We ran r2SCAN+U+rVV10 on Tl₃MoCl₇ (Cm, No. 8) and found that its absolute value of the spin moment μ_S at the Mo site (SOC included) is 1.47 μ_B.
We ran r2SCAN meta-GGA on Ru₂RhPt (P4mm, No. 99) and found that its formation enthalpy is 0.0 eV atom⁻¹.
When Ga₇Al₅ (C2/m, No. 12) is calculated with r2SCAN meta-GGA, the real permittivity ε′ at 633 nm is -64 and the imaginary permittivity ε″ at 633 nm is 14.
When ordered Ti₂In₀.₅Al₀.₅N (P6̄m2, No. 187) is calculated with r2SCAN meta-GGA, the n(Ti 3d) per atom summed over filled states is 2.7, the centre of gravity of the occupied Ti 3d states with respect to the Fermi energy is -2.51 eV, the n(In 5s) per atom summed over filled states is 1.1, the centre of gravity of the occupied In 5s states with respect to the Fermi energy is -6.05 eV, the n(In 5p) per atom summed over filled states is 2.3 and the centre of gravity of the occupied In 5p states with respect to the Fermi energy is -3.43 eV.
When K2PtIn2O6 (C2/m) is calculated with r2SCAN shifted to the HSE06 gap, the n(589 nm, E ⊥ ab) is 1.88, the RI at 589 nm (along a) is 2.08 and the n (E ∥ b, λ = 589 nm) is 2.08.
When Ba₅Dy₈Zn₄O₂₁ (I4/m, No. 87) is calculated with r2SCAN meta-GGA, the density of states effective mass for electrons is 3.2 mₑ, the effective density of states in the conduction band at 300 K is 1.4e+20 cm^-3, the energy difference between the first and second conduction bands is 0.26 eV, the m_h* is 1.5 mₑ, the hole DOS effective mass is 2.2 mₑ and the valence band effective density of states N_v at 300 K is 8.2e+19 cm^-3.
When CaYPt₂Ga₂ (P3̄m1, No. 164) is calculated with r2SCAN meta-GGA, the computed E_g^SOC is 0.00 eV.
We ran r2SCAN meta-GGA on MgFe₃Rh₄ (Pmmm, No. 47) and found that its real permittivity ε′ at 633 nm is 5.7 and its imaginary permittivity ε″ at 633 nm is 32.
When C10H8N8 (P-1) is calculated with r2SCAN+rVV10, the m_e* is 14.00 mₑ.
When Hf₄NbN₄ (I4/m, No. 87) is calculated with r2SCAN meta-GGA, the shear elastic modulus is 152 GPa, the E is 380 GPa, the Poisson's ratio ν is 0.25, the ρ is 12.7 g cm⁻³, the hydrostatic bulk modulus is 254 GPa and the A^U is 0.11.
We ran HSE06 hybrid DFT on K3VTe2Se2 (Fmm2) and found that its computed minimum direct band gap is 1.51 eV, its computed E_g^SOC is 1.42 eV and its computed direct band gap with SOC is 1.42 eV.
We ran r2SCAN+rVV10 shifted to the HSE06 gap on GdTeI (Pmmn) and found that its RI at 589 nm (along a) is 2.80, its n (E ∥ b, λ = 589 nm) is 3.05 and its refractive index along the c axis at 589 nm is 2.60.
When Ca₃Ni₆IrB₂ (R3̄m, No. 166) is calculated with r2SCAN meta-GGA, the unscreened plasma energy of the conduction electrons is 2.90 eV, the lowest principal unscreened plasma frequency is 2.58 eV, the lowest bulk plasmon energy is 9.56 eV, the plasmonic quality factor −ε_1/ε_2 at 633 nm is 0.35, the solar absorptivity of the opaque material is 41 % and the daylight transmittance of a 10 nm film is 30 %.
We ran r2SCAN+rVV10 on Pt2BiTe (P-3m1) and found that its 5d-projected local density of states at the Fermi level per eV per platinum atom is 0.32, its 6s-projected local density of states at the Fermi level per eV per bismuth atom is 0.036, its 6p-projected local density of states at the Fermi level per eV per bismuth atom is 0.28, its 5s-projected local density of states at the Fermi level per eV per tellurium atom is 0.015 and its 5p-projected local density of states at the Fermi level per eV per tellurium atom is 0.70.
When La₂Ni₄CuSn₃ (P4̄m2, No. 115) is calculated with r2SCAN meta-GGA, the Fermi-level density of states is 0.68 per eV per atom.
When LiCaP₃O₉ (P1̄, No. 2) is calculated with r2SCAN meta-GGA, the volume is 12 Å3/atom. In the lab, it shows a volume of 11.76 Å³/atom (296 K, diffraction).